Crystal	Case	Theory	Theoretical bandgap energy [eV]	observed
chalcopyrite MgSiN$_{2}$	+1% biaxial strain in the (001) plane	HSE06 hybrid DFT	4.79	unstrained MgSiN2 (wurtzite-type superstructure, orthorhombic, Pna21): band gap 5.6 eV (powder, X-ray absorption and emission spectroscopy)